Compound, Symmetry, Case, experiment, Theory, Remark, Result
trigonal MnCo, "P3m1, No. 156", (10-10) in-plane biaxial strain of +1.2%, -, r²SCAN-L, -, magnetization M 0.83 μ_B/atom
Sc2ZrTiCo4, P4/mmm, +3.6% biaxial strain in the (100) plane, -, PBEsol+DMFT, -, largest lasting magnetic moment of any d shell in the paramagnetic regime 0.463 μ_B; largest equal-time local magnetic moment of any d shell 1.629 μ_B; quasiparticle mass enhancement factor m*/mb 1.770
monoclinic SnCdCu2S2Se2, "C2, No. 5", -, -, PET-MAD-S 1.6 (machine-learned potential), -, VRH shear modulus G 21.37 GPa; E_Hill 57.49 GPa; maximum zone-centre phonon frequency ω_max of the modelled cell 315.1 cm^-1; E − E(Fmm2 ordering) 1.865 meV per atom; Poisson's ratio νH in the Hill approximation 0.345; longitudinal sound velocity vl (polycrystalline) 4.140 km s⁻¹
tetragonal Ni2Pt3Co2, "I4mm, No. 107", +1.2% axial strain in the [110] direction, -, r²SCAN, "doubtful: the cells may be in different spin or electronic states, so their differences needn't come from the stated change", atomic volume 12.9 Å³ per atom
tetragonal GaBa4, "I4/m, No. 87", -, -, GGA-PBEsol, -, C33 33.38 GPa; C44 10.70 GPa; Poisson's ratio νH in the Hill approximation 0.232; longitudinal sound velocity vl (polycrystalline) 2.293 km s⁻¹; transverse sound velocity vt of the polycrystalline aggregate 1.354 km s⁻¹; Debye characteristic temperature from elastic data 124.3 K
rhombohedral Pd8PtBa3, "R-3m, No. 166", at the lattice parameters of Ca3PtPd8, -, GGA-PBEsol, -, C33 256.2 GPa; C44 52.58 GPa; Poisson's ratio νH in the Hill approximation 0.361; longitudinal sound velocity vl (polycrystalline) 4.619 km s⁻¹; transverse sound velocity vt of the polycrystalline aggregate 2.156 km s⁻¹; Debye characteristic temperature from elastic data 276.5 K
tetragonal Sn3Gd, "P4/mmm, No. 123", -0.5% axial strain in the [110] direction, -, MS0, -, magnetization M 0.00 μ_B/atom
monoclinic In5P2Bi2Sb, "C2, No. 5", -, -, MACE-MPA-0 (machine-learned potential), -, bulk modulus K 43 GPa
Nb3Cr2Mo4, P-3m1, on the lattice of Nb3W2Mo4, -, MACE-MPA-0 (machine-learned potential), -, C44 96.14 GPa; Poisson's ratio νH in the Hill approximation 0.338; longitudinal sound velocity vl (polycrystalline) 5.467 km s⁻¹; transverse sound velocity vt of the polycrystalline aggregate 2.703 km s⁻¹; Debye characteristic temperature from elastic data 354.5 K
L12-ordered Pt3Co, -, "+1% [001] uniaxial strain, lateral dimensions fixed", -, GGA-PBEsol, -, μ_orb of the most magnetic element 0.058 μ_B; total energy per atom referenced to zero strain 1.633 meV per atom; uniaxial stress (tension positive) 3.638 GPa
tetragonal Al4CuCo2Ru, "I4/mmm, No. 139", (001) in-plane biaxial strain of -1.5%, -, MS-PBEl, -, "near-Fermi-level density of states (DOS, window half-width ≈ 0.2 eV) 0.257 states/eV per atom"
triclinic C10H24Cu2N4O8, "P-1, No. 2", under an applied pressure of 4 GPa, -, MVS, not the ground state; doubtful, harmonic average of the effective mass of holes over crystal directions 2.886 m₀
MnGa2S2Se2, P1, -, -, HSE, -, a 5.617 Å; length of lattice vector b 5.649 Å; c lattice constant 6.557 Å; D_calc 4.124 g/cm^3; average nearest-neighbor distance 2.349 Å
trigonal Hg2MgTe3, "P-3m1, No. 164", -, -, r²SCAN, -, E_form -0.31 eV/atom
tetragonal InLiLaCa, "P42/mmc, No. 131", -, -, r²SCAN, -, "near-Fermi-level density of states (DOS, window half-width ≈ 0.4 eV) 0.683 states/eV per atom; E − E(F-43m ordering) 30.36 meV per atom"
Ca2AuO2I, R-3m, +0.75% biaxial strain in the (10-10) plane, -, HSE, -, theoretical VBM–CBM gap 2.82 eV
hexagonal GaAlFeTa6, "P-6, No. 174", +0.5% axial strain in the [0001] direction, -, PET-MAD-S 1.6 (machine-learned potential), -, total energy per atom referenced to zero strain 0.078 meV per atom; uniaxial stress (tension positive) 0.445 GPa
cubic AlIn3O, "Pm-3m, No. 221", at the lattice parameters of Sc3AlO, -, mBEEF, -, "near-Fermi-level density of states (DOS, window half-width ≈ 0.2 eV) 0.419 states/eV per atom"
trigonal Sn2TiO6, "P-31m, No. 162", -, -, r²SCAN, -, C33 266.3 GPa; C44 146.3 GPa; Poisson's ratio νH in the Hill approximation 0.272; longitudinal sound velocity vl (polycrystalline) 7.674 km s⁻¹; transverse sound velocity vt of the polycrystalline aggregate 4.297 km s⁻¹; Debye characteristic temperature from elastic data 634.1 K
Hf6ZrTiN2, P4/mmm, P4/mmm order with 33% unlike pairs, -, GGA-PBEsol, -, theoretical VBM–CBM gap 0.00 eV
orthorhombic PtSnS4, "Pma2, No. 28", -, -, HSE, -, D_calc 5.583 g/cm^3; average nearest-neighbor distance 2.419 Å; a 7.203 Å; length of lattice vector b 10.12 Å; c lattice constant 7.212 Å
HfZrTi2Si8, Pm, -, -, GGA-PBEsol, -, E_form -0.67 eV/atom
hexagonal La5As3, "P63/mcm, No. 193", -, -, GGA-PBEsol, -, E_form -1.14 eV/atom
triclinic TiCdO3, "P-1, No. 2", at the lattice parameters of CuTiO3, "unstrained TiCdO3 (Pnma): band gap = 2.8 eV (powder, diffuse reflectance)", HSE, -, theoretical lowest direct bandgap 4.556 eV